Computed values

hcp cobalt metal (20 GPa) was studied in DFT (PBEsol), where its volumetric change equals -6.668 %. Within DFT (PBE), Ca2 Cl1 F3 (R3m, rhombohedral) (4 GPa) (remark: doubtful) is found to have a hole effective mass (harmonic mean over directions) of 1.963 m₀. Within DFT (PBE), GaAlAs2 (P3m1) (+1.5% biaxial strain in the (0001) plane, other dimensions held) is found to have a hole effective mass (harmonic mean over directions) of 0.150 m₀. A nanosheet of Bi2 Sb2 Se3 Te3 (in-plane ε$_{xx}$ = ε$_{yy}$ = +0.8%) was studied in r2SCAN+D3(BJ), where its CBM depth below vacuum equals 4.93 eV. Within DFT (PBE), K2 P1 Sb1 Sn2 (P3m1, trigonal) is found to have an elastic tensor component C$_{33}$ of 34.91 GPa, an elastic tensor component C$_{44}$ of 13.37 GPa, a VRH Poisson's ratio of 0.246, a polycrystalline P-wave velocity of 3.360 km/s, an isotropic aggregate V$_{S}$ of 1.950 km/s and a θ$_{D}$ from elastic constants of 198.7 K. Ru2NiSi6 (Immm) was studied in DFT (LDA), where its mass density equals 5.736 g/cm3, its mean nearest-neighbour (NN) spacing equals 2.318 angstrom, its cell length a equals 3.806 angstrom, its b-axis lattice constant equals 5.940 angstrom, its unit-cell parameter c equals 11.00 angstrom and its average of the 8 shortest interatomic distances from the Ru site equals 2.446 angstrom. Within MACE-MPA-0 (machine-learned potential), a nanosheet of Ga2 Ge1 Te4 (remark: without LO-TO splitting) is found to have a highest Γ-point phonon frequency of 184 cm⁻¹. Within SevenNet-0 (machine-learned potential), LiBiO$_{3}$ (lithium bismuthate) (R-3c, rhombohedral) (4 GPa) is found to have a volume of 12.2 A^3/atom. Ba2 La1 O6 Sb1 (Fm-3m, cubic) was studied in DFT (PBE), where its ΔE relative to R-3 equals 12.48 meV per atom. As2 Ga1 In1 (P-4m2, tetragonal) (lattice fixed to that of InGaP$_{2}$) was studied in DFT (LDA), where its hole effective mass (harmonic mean over directions) equals 0.087 m₀. Co1 Mo2 (Fm-3m, cubic) (4 GPa) was studied in DFT (PBEsol), where its volume equals 14.9 A^3/atom. C2 Nb1 V1 (P-6m2, hexagonal) was studied in DFT (PBEsol), where its magnetization M equals 0.12 Bohr magnetons per atom. Within DFT (PBEsol), Hf1 O6 Sn1 Sr2 (P4/mmm, tetragonal) (initialized in the P4mm phase) is found to have a volume of 13.6 A^3/atom. Mo1 Se3 Te1 Zr1 (P3m1, trigonal) (-0.8% biaxial strain parallel to (0001)) was studied in r2SCAN+rVV10, where its cell length a equals 3.494 angstrom, its unit-cell parameter c equals 13.53 angstrom, its mass density equals 6.404 g/cm3, its mean nearest-neighbour (NN) spacing equals 2.648 angstrom, its minimum first-shell distance around Te equals 2.912 angstrom and its longest Te–neighbour distance in the first coordination sphere equals 2.912 angstrom. half-Heusler zirconium nickel stannide (F-43m, cubic) (-2% biaxial strain parallel to (001)) was studied in PET-MAD-S 1.6 (machine-learned potential), where its volume equals 18.5 A^3/atom. In the lab, unstrained ZrNiSn (F-43m) shows a volume of 18.91 Å³/atom (diffraction). Within MACE-MPA-0 (machine-learned potential), Nb3 Ta3 Zn4 (Amm2, orthorhombic) is found to have a minimum optical phonon frequency ω$_{min}$ at the Γ point (imaginary modes negative) of 47.25 cm⁻¹.